We ran SevenNet-l3i5 (machine-learned potential) on Ni2Co2WSi7 [#160] ((0001) biaxial strain, ε = +1%) and found that its E_strained − E_unstrained is 1.805 meV per atom and its mean in-plane stress σ_∥ (positive = tensile) is 2.163 GPa.
When NiHfSi4 [#13] (P = 12 GPa) is calculated with PBEsol, the density of electronic states g(E) within roughly 0.4 eV on either side of the Fermi level is 0.370 states/eV per atom.
When ordered Sn0.5Ge0.5Te [#99] is calculated with rSCAN, the density of electronic states g(E) within roughly 0.2 eV on either side of the Fermi level is 0.382 states/eV per atom and the avg. Fermi velocity v_F is 5.156 10⁵ m/s.
We ran PBEsol on ScAlN2 [I41/amd] and found that its ΔE_f is -1.62 eV/atom.
We ran PBE on Sn2ZrTiO6 [Pmm2] and found that its crystal density is 5.428 g cm⁻³, its mean distance to the closest neighbouring atom is 2.004 Å, its lattice parameter a is 3.955 Å, its b is 7.842 Å, its lattice parameter c is 4.660 Å and its avg. NN distance at the Sn site (4 neighbors) is 2.403 Å.
When Sc5In2N7 [R-3m] (+2.25% biaxial strain in the (0001) plane, other dimensions held) is calculated with r2SCAN, the electron band mass is 0.56 mₑ.
When hawleyite (CdS) (P = 4 GPa) is calculated with PBE (remark: doubtful), the ε_∞ (isotropic average) is 6.144 and the n_avg (long-wavelength limit, mean over directions) is 2.479. In experiments on CdS (hawleyite, F-43m) at ambient pressure, the refractive index is 2.5 (at 589 nm). In experiments on CdS (zincblende, F-43m) at ambient pressure, the electronic permittivity is 5.27.
We ran PBEsol on Bi2HfSrSb4 [#123] ((001) biaxial strain, ε = +3%) and found that its perpendicular strain ε_⊥ along the (001) normal is -3.711 %.
When GaCu3Ni3Ta [#47] (uniaxial strain ε = -0.8% along [100]) is calculated with PBEsol, the maximum first-shell bond length around gallium is 2.652 Å.
We ran WC on NiCo2Cu3 [#123] and found that its total magnetic moment per atom is 0.62 Bohr magnetons per atom.
We ran r2SCAN on InLi [#227] and found that its density of electronic states g(E) within roughly 0.2 eV on either side of the Fermi level is 0.126 states/eV per atom.
We ran SevenNet-l3i5 (machine-learned potential) on SnHfCd4O8 [#10] (P = 7.5 GPa) and found that its average volume per atom is 12.7 Å³/atom.
We ran MACE-MPA-0 (machine-learned potential) on Mo5HfN6 [#162] and found that its c44 is 171.5 GPa.
When ilmenite-type NiMnO3 (+1.6% biaxial (0001) strain at constant perpendicular cell length) is calculated with PBEsol+U, the highest spin moment of any atom is 2.980 μB. In the lab, unstrained NiMnO3 (R-3) shows an ordered moment of 2.2 μB (for Mn, neutron diffraction).
We ran PBE+D3(BJ) on VMo2SnS8 [#187] and found that its average volume per atom is 18.2 Å³/atom.
We ran PBEsol on ordered TaSi0.75Ge0.25 [#47] and found that its density of electronic states g(E) within roughly 0.2 eV on either side of the Fermi level is 0.417 states/eV per atom.
We ran PBE0@PBE on AuCsSe [#63] (+2.25% biaxial (001) strain at constant perpendicular cell length) and found that its calculated E_gap is 3.24 eV.
When a nanosheet of PdSeO3 (under an in-plane biaxial strain of +3%) is calculated with r2SCAN, the valence band maximum below the vacuum level is 5.74 eV.
When diamond-cubic Ge is calculated with GFN1-xTB (tight binding), the calculated Vickers hardness (empirical relation) is 4.947 GPa, the longitudinal acoustic velocity (polycrystalline average) is 4.782 km/s, the v_t (polycrystal) is 2.574 km/s and the Debye temperature derived from elastic moduli is 295.0 K. As measured, it has a Knoop hardness of 800 kgf/mm² (diamond, 298 K), a longitudinal speed of sound of 5400 m/s, a transverse speed of sound of 3.1 km/s (293 K) and a Debye temperature of 374 K (diamond, 300 K).
When HfSiSe [P4/nmm] is calculated with PBEsol (remark: without LO-TO splitting), the highest Γ-point phonon frequency is 333 cm^-1.
We ran r2SCAN on CdI2-type SnSe2 and found that its calculated E_gap is 0.65 eV. When it is measured, the band gap is 0.97 eV (trigonal).
When ordered CdS0.5Te0.5 [#156] ((0001) biaxial strain, ε = +3%) is calculated with r2SCAN+D3(BJ), the calculated direct gap E_g,dir is 0.624 eV.
When NiCoFe2B2 [#42] ((001) biaxial strain, ε = +2.25%) is calculated with RPBE, the calculated E_gap is 0.00 eV.
When rock-salt SnSe [Fm-3m] (+0.75% uniaxial strain along [001]) is calculated with PET-OMat-S (machine-learned potential), the average volume per atom is 27.9 Å³/atom. In the lab, unstrained SnSe (Fm-3m) shows a volume of 27.27 Å³/atom (diffraction).
We ran MS2 on SiSn [Ama2] (remark: doubtful) and found that its density of electronic states g(E) within roughly 0.2 eV on either side of the Fermi level is 0.044 states/eV per atom.
We ran PBE on PtCo3Fe4 [#123] ((100) biaxial strain, ε = -2%) and found that its total magnetic moment per atom is 2.13 Bohr magnetons per atom.
When Ir3LaSi2 [#191] is calculated with LDA (VWN), the density of electronic states g(E) within roughly 0.2 eV on either side of the Fermi level is 0.318 states/eV per atom.
We ran EAM (force field) on WCo3PtPd3 [P-4m2] (remark: without LO-TO splitting) and found that its highest Γ-point phonon frequency is 243 cm^-1.
We ran PBE on NbAlBi [Cc] and found that its average volume per atom is 22.2 Å³/atom.
When a sheet of ReTe2 (on the lattice of WTe2) is calculated with CHGNet 0.3.0 (machine-learned potential) (remark: without LO-TO splitting), the highest Γ-point phonon frequency is 188 cm^-1.
When Au4CuAgSn6 [P3m1] (+1% uniaxial strain along [0001]) is calculated with PBEsol (remark: doubtful), the E_strained − E_unstrained is 0.948 meV per atom.
When ordered Zr0.5Ti0.5O2 [#12] ((010) biaxial strain, ε = -0.75%) is calculated with HSE03, the calculated E_gap is 4.79 eV. Measurements on unstrained Zr0.5Ti0.5O2 (alloy, Pbcn) find a band gap of 3.65 eV (diffuse reflectance at room temperature).